1. BiBO2F2 [P21]: DFT-HSE06 magnetic moment per atom 0.00 μB per atom
2. SrFeO4 [I41/a]: DFT-r2SCAN density ρ 4.18 g/cc, formation energy with respect to competing phases 69 meV per atom, cohesive energy 4.81 eV atom⁻¹
3. CaMnSn [P4/nmm]: DFT-PBE maximum local magnetic moment 3.66 Bohr magnetons, μ_0M 0.00 T, Fermi-level spin polarization magnitude 0.0 %, energy advantage of parallel spin alignment over the best alternative arrangement -222 meV per magnetic atom
4. TlI [Cmcm]: DFT-PBE density ρ 6.48 g/cc, formation energy with respect to competing phases 23 meV per atom, cohesive energy 2.32 eV atom⁻¹; vs experiment: density = 7.1 g/cm³ (298 K), cohesive energy = 2.1 eV per atom
5. RbOCN [R3m]: DFT-r2SCAN density ρ 2.30 g/cc, cohesive energy 5.06 eV atom⁻¹
6. AgSbTe2 [R-3m]: DFT-PBE magnetic moment per atom 0.00 μB per atom
7. NaGdPd2F8 [I422]: DFT-r2SCAN (remark: the magnetic order is undecided) maximum local magnetic moment 6.88 Bohr magnetons, μ_0M 0.50 T, energy advantage of parallel spin alignment over the best alternative arrangement 0.0 meV per magnetic atom
8. VMnCoGa [F-43m]: DFT-r2SCAN magnetic moment per atom 0.00 μB per atom; vs experiment: VMnCoGa (alloy, Fm-3m): saturation moment per atom = 0.0925 μB (5 K, magnetization)
9. TaB4 [C2/m]: DFT-r2SCAN formation energy per atom -0.34 eV atom⁻¹
10. Li2ZnGeSe4 [Pc]: DFT-r2SCAN density ρ 4.14 g/cc, formation energy with respect to competing phases -19 meV per atom, cohesive energy 3.24 eV atom⁻¹; vs experiment: density = 4.193 g/cm³ (monoclinic, calculated from X-ray cell)
11. LiRuZn2 [Fm-3m]: DFT-r2SCAN incompressibility 121 GPa
12. CsNaHfF6 [Amm2]: DFT-HSE06 calculated minimum direct energy gap 7.38 eV, density ρ 4.45 g/cc, formation energy with respect to competing phases 92 meV per atom